compound; symmetry; experiment; functional; volume [Å³ per atom]
Ba3Ta6Si4O26; P-62m; volume = 13.91 Å³/atom (diffraction); r2SCAN; 14.0